Simulation summary

HfPd5 [F-43m] | DFT (r2SCAN) | average DOS within approximately ±0.2 eV of the Fermi level 0.669 states/eV per atom
orthorhombic BePbSeS [Pmm2] | DFT-LDA | volume per atom 23.2 Å3/atom
orthorhombic AlPb$_{2}$NbO$_{6}$ [Pmm2], in the ScPb$_{2}$NbO$_{6}$ lattice | DFT (r2SCAN) | direction-averaged hole mass m$_{h}$ (harmonic mean) 0.721 m_e
tetragonal CuAgCl$_{2}$ [P-4m2], under 2 GPa | DFT (PBEsol) (remark: without LO-TO splitting) | ω$_{max}$(Γ) 259 cm⁻¹
CoGeH3 [Cmcm] | DFT-LDA | volume per atom 8.0 Å3/atom
orthorhombic Cu$_{5}$NiSn$_{2}$ [Amm2], (010)-plane biaxial strain: -3%, cell clamped out of plane | DFT (r2SCAN) | average DOS within approximately ±0.2 eV of the Fermi level 0.364 states/eV per atom | ⟨σ$_{∥}$⟩ (tension positive) -10.62 GPa
rhombohedral CuGaPCl [R3m], +1.5% axial strain in the [0001] direction | DFT (PBE) | a-axis lattice constant 3.865 Å | unit-cell edge length c 19.67 Å | density 3.909 g/cm3 | mean nearest-neighbour distance 2.311 Å | distance from phosphorus to the closest atom in its first coordination shell 2.206 Å | longest P bond length in the first coordination shell 2.329 Å
monoclinic SiGe$_{5}$ [P2$_{1}$] | WC (remark: doubtful: it includes the strain energy of another functional's geometry) | E$_{f}$ 0.12 eV atom⁻¹
Cd3Zn2S5 [R3m] | DFT-LDA | computed smallest direct gap 0.871 eV
tetragonal MnCo$_{6}$Pt [P4/mmm], (100) biaxial strain, ε = -0.75% | DFT (r2SCAN) | computed energy gap 0.00 eV
DyCeFe2Si2 [P4mm] | PET-OMat-S (machine-learned potential) | volume per atom 17.8 Å3/atom
tetragonal CdPbO$_{2}$ [P4mm], under 4.5 GPa | rev-vdW-DF2 | effective mass of electrons 0.59 m_e
monoclinic SrZrCo$_{4}$As$_{4}$ [C2/m], ferromagnetic | DFT (PBEsol) | average DOS within approximately ±0.2 eV of the Fermi level 0.544 states/eV per atom | spin polarization near the Fermi level -5.25 % | maximum local spin moment 0.672 μ_B
tetragonal Al$_{4}$PSbAs$_{2}$ [I-4], (001) biaxial strain, ε = +2.4% | DFT (PBEsol) | strain energy E$_{s}$ 8.210 meV per atom | ⟨σ$_{∥}$⟩ (tension positive) 2.279 GPa
orthorhombic NiCu$_{2}$Al [Cmmm], (010) biaxial strain, ε = +1.5% | DFT (PBE) | volume per atom 12.4 Å3/atom
tetragonal MgSn$_{5}$O$_{6}$ [P4mm], (001) biaxial strain, ε = +1.5% | PBE0@PBE | computed smallest direct gap 2.725 eV
monoclinic EuFe$_{3}$Al$_{9}$ [C2/m] | PBE+U | E$_{f}$ -0.31 eV atom⁻¹
orthorhombic Ti$_{2}$NbGe$_{6}$ [C222] | DFT (r2SCAN) | average DOS within approximately ±0.2 eV of the Fermi level 0.317 states/eV per atom
orthorhombic CsYCdSe$_{3}$ [Cmcm], under +2.4% shear between [010] and [001] | DFT (PBEsol) | effective mass of electrons 0.24 m_e
GaP, in the GaAs lattice | revPBE | computed smallest direct gap 0.978 eV; vs observed: unstrained GaP (F-43m): smallest direct gap 2.74 eV (gap at the Γ point)
trigonal InScN$_{2}$ [P3m1] | DFT (PBEsol) | elastic stiffness coefficient c$_{33}$ 158.4 GPa | elastic stiffness coefficient c$_{44}$ 48.49 GPa | isotropic Poisson ratio (VRH) 0.348 | polycrystalline longitudinal sound velocity 6.189 km s⁻¹ | polycrystalline transverse sound velocity 2.987 km s⁻¹ | elastic-constant Debye temperature T$_{D}$ 407.3 K
cubic KAl$_{2}$Ga [F-43m] | PET-MAD-S 1.6 (machine-learned potential) | volume per atom 21.8 Å3/atom
trigonal K$_{2}$NaCl$_{3}$ [P-3m1], P3m1 atomic arrangement with 17% mixed pairs | PBE+D3 (remark: doubtful: it includes the strain energy of another functional's geometry) | E$_{f}$ -2.20 eV atom⁻¹
rhombohedral In$_{2}$B$_{2}$AlP$_{5}$ [R3m] | DFT (PBEsol) | density 3.876 g/cm3 | mean nearest-neighbour distance 2.167 Å | a-axis lattice constant 3.701 Å | unit-cell edge length c 46.93 Å | average distance from the B site to its 4 nearest neighbors 2.147 Å
AuCuIn [Cmcm] | DFT-LDA | average DOS within approximately ±0.2 eV of the Fermi level 0.279 states/eV per atom
orthorhombic SiGe [I2$_{1}$2$_{1}$2$_{1}$] | DFT (PBEsol) | E$_{f}$ 0.01 eV atom⁻¹
orthorhombic AgAsF$_{4}$ [Cmmm] | DFT (PBEsol) | E$_{f}$ -1.54 eV atom⁻¹
rhombohedral GeSi$_{2}$N$_{4}$ [R3m] | SevenNet-0 (machine-learned potential) | volume per atom 9.0 Å3/atom
monoclinic GeSi$_{4}$C$_{5}$ [Cm], in the TaSi$_{4}$C$_{5}$ lattice | DFT (PBE) | mean nearest-neighbour distance 1.936 Å | average distance from the Ge site to its 4 nearest neighbors 1.990 Å
Pb3ZrHfSnO9 [Pm, #6], +0.5% uniaxial strain along [100] | revPBE | direction-averaged hole mass m$_{h}$ (harmonic mean) 0.800 m_e
orthorhombic LaGaO$_{3}$ [Imma], -0.75% axial strain in the [001] direction | MACE-MPA-0+D3(BJ) (machine-learned potential) | volume per atom 11.9 Å3/atom; vs observed: unstrained LaGaO3 (Pnma): volume 11.74 Å³/atom (diffraction)
BiSbTe$_{3}$, 2D form | SCAN | valence band maximum below the vacuum level 5.15 eV